[B3LYP] gamma(H)-Bi₂MoO₆ (remark: it relaxed far from the starting structure): a-axis length = 17.598 Å, unit cell dimension b = 23.065 Å, lattice constant c = 5.795 Å, angle between the a and c axes = 89.78 degrees
[BEEF-vdW] delafossite CrCuO₂: shear modulus (isotropic average) = 53.1 GPa, effective isotropic Young modulus Y = 142 GPa, polycrystalline Poisson's ratio ν = 0.334, C11 = 196 GPa, C12 = 63.4 GPa, C13 = 116 GPa [experiment: C11 = 242 GPa (experimental value quoted from Aktas et al.)]